formula & symmetry & case & lab value & functional & remark & result \\
\hline
BaS$_2$ (barium disulfide) & C2/c & - & volume = 29.04 Å³/atom (diffraction) & PBEsol & - & volume per atom 28 Å³ per atom \\
PdAuSn8 & C222 & +1.5% biaxial strain in the (001) plane & - & PBE & - & average DOS within approximately ±0.2 eV of the Fermi level 0.449 states/eV per atom; strain energy E$_s$ 2.644 meV/atom; average in-plane normal stress (+ tensile, − compressive) 1.216 GPa \\
Cd1 Ga1 In1 Se4 & I$\bar{4}$ & -4.5% biaxial (110) strain at constant perpendicular cell length & - & HSE06@PBE & - & theoretical bandgap 1.8 eV \\
Se2 Ta1 Te2 W1 & P3m1 & - & - & PBE+D3(BJ) & - & volume per atom 23 Å³ per atom \\
Sn2GeSi & P-4m2 & - & - & PBE & - & ΔH$_f$ 0.1 eV per atom \\
InAl2GaS6 & R3 & - & - & MACE-MPA-0 (machine-learned potential) & - & bulk modulus K 86 GPa \\
cementite-type tricobalt carbide & - & - & - & rSCAN & - & average DOS within approximately ±0.4 eV of the Fermi level 0.875 states/eV per atom; electron spin polarization in an energy window around E$_F$ -61.07 %; maximum local spin moment 1.355 μ_B \\
ordered Sc$_{0.8}$In$_{0.2}$N & R$\bar{3}$m & (0001)-plane biaxial strain: -1% & - & MACE-MPA-0 (machine-learned potential) & - & strain energy E$_s$ 3.433 meV/atom; average in-plane normal stress (+ tensile, − compressive) -4.745 GPa \\
CaSc2ZrO6 & I-42m & at 5 GPa & - & PBEsol & - & volume per atom 12 Å³ per atom \\
Br1 Cs2 N1 Rb2 & Pm & in the Cs$_2$Rb$_2$NCl lattice & - & r2SCAN+rVV10 & doubtful & average DOS within approximately ±0.4 eV of the Fermi level 0.207 states/eV per atom \\
rock-salt chromium(III) nitride & - & - & ordered moment = 2.4 μB (for Cr, in the orthorhombic phase below the Néel point, by neutron diffraction) & PBEsol & not the ground state & average DOS within approximately ±0.2 eV of the Fermi level 1.176 states/eV per atom; average Fermi velocity 2.475 10⁵ m/s; electron spin polarization in an energy window around E$_F$ 57.94 %; maximum local spin moment 1.643 μ_B \\
Zr3HfO8 & Amm2 & -1% uniaxial strain along [100] & - & SevenNet-0 (machine-learned potential) & - & volume per atom 12 Å³ per atom \\
Al2 Bi3 Ga1 & P3m1 & in the GaAl$_2$Sb$_3$ lattice & - & PBEsol & - & bulk modulus K 64 GPa \\
O12 Sb1 V7 & C2/m & - & - & r²SCAN & - & theoretical band gap on the k-point mesh, which may exceed the true gap (0 if below 0.1 eV) 0.00 eV \\
ordered SnS$_{1.25}$Se$_{0.5}$Te$_{0.25}$ & Cm & (001)-plane biaxial strain: +0.75% & - & PET-MAD-S 1.6 (machine-learned potential) & - & strain energy E$_s$ 0.861 meV/atom; average in-plane normal stress (+ tensile, − compressive) 0.700 GPa \\
ordered Ga$_{0.25}$Al$_{0.75}$As & Amm2 & +1.5% uniaxial deformation along [100] & unstrained Ga0.25Al0.75As (alloy, F-43m): smallest direct gap = 2.42 eV (300 K, Schottky barrier photoresponse) & HSE06@PBE & - & theoretical E$_g$^dir 1.763 eV \\
ordered In$_{0.5}$Al$_{0.5}$Sb & P$\bar{4}$m2 & - & - & HSE06 & - & theoretical E$_g$^dir 1.149 eV \\
ordered Ta$_{0.25}$Nb$_{0.75}$S$_2$ & P2/m & (001)-plane biaxial strain: -1% & - & PBE+D3(BJ) & - & average DOS within approximately ±0.4 eV of the Fermi level 0.462 states/eV per atom; strain energy E$_s$ 2.546 meV/atom; average in-plane normal stress (+ tensile, − compressive) -2.020 GPa \\
Bi1 Ge1 Sb1 Se4 & R3m & in the SnBiSbSe$_4$ lattice & - & rev-vdW-DF2 & - & average distance from each atom to its closest neighbor 2.847 Å; mean Ge-site bond distance (CN = 3) 2.698 Å \\
Cd2 Pb2 Sn1 Te5 & R3m & (0001)-plane biaxial strain: -1.5% & - & PET-OMat-S (machine-learned potential) & - & volume per atom 32 Å³ per atom \\
ThNi2 & Fd-3m & - & ThNi2 (P6/mmm): volume = 17.50 Å³/atom (diffraction) & r²SCAN & - & volume per atom 16 Å³ per atom \\
In4TeSeS2 & P3m1 & - & - & PET-MAD-S 1.6+D3(BJ) (machine-learned potential) & - & elastic stiffness c44 9.49 GPa \\
Co4 Si4 Ti1 V3 & Pm & -1.6% uniaxial deformation along [100] & - & PET-OMat-S (machine-learned potential) & - & strain energy E$_s$ 2.004 meV/atom; σ (uniaxial, tension positive) -3.228 GPa \\
Ga2 N7 Sc5 & R$\bar{3}$m & (0001)-plane biaxial strain: +1.5% & - & PBE & - & directional harmonic mean hole mass ⟨1/m$_h$*⟩⁻¹ 0.609 m_e; strain energy E$_s$ 6.866 meV/atom; average in-plane normal stress (+ tensile, − compressive) 6.707 GPa \\
Hf1 O4 V1 & P2$_1$ & without spin polarization & - & PBE & - & volume per atom 10 Å³ per atom \\
ordered Ga$_{0.75}$Al$_{0.25}$P$_{0.5}$As$_{0.5}$ & Pm & (001)-plane biaxial strain: -0.8% & - & GFN1-xTB (tight binding) & - & volume per atom 22 Å³ per atom \\
ordered HfTe$_{0.5}$Se$_{0.5}$S & - & sheet, biaxially strained in plane by +1% & - & LDA & doubtful & ionization potential (IP) 5.8 eV \\
Hg1 P2 Ru1 & R3m & - & - & revPBE & - & average DOS within approximately ±0.2 eV of the Fermi level 0.764 states/eV per atom; average Fermi velocity 3.856 10⁵ m/s \\
In3 N4 Y1 & R$\bar{3}$m & - & - & PBEsol & doubtful: it includes the strain energy of another functional's geometry & ΔH$_f$ -0.5 eV per atom \\
S6 Sn2 V1 & P$\bar{3}$m1 & +3% uniaxial deformation along [0001] & - & HSE06 & - & maximum local spin moment 1.191 μ_B \\
ordered Pd$_2$Ge$_{0.5}$Si$_{0.5}$ & P$\bar{6}$m2 & - & - & r2SCAN+rVV10 & - & average DOS within approximately ±0.2 eV of the Fermi level 0.436 states/eV per atom \\
Hf1 N3 Nb1 Zr1 & Imm2 & (100)-plane biaxial strain: +2.25% & - & SevenNet-0 (machine-learned potential) & - & strain energy E$_s$ 13.24 meV/atom; average in-plane normal stress (+ tensile, − compressive) 8.010 GPa \\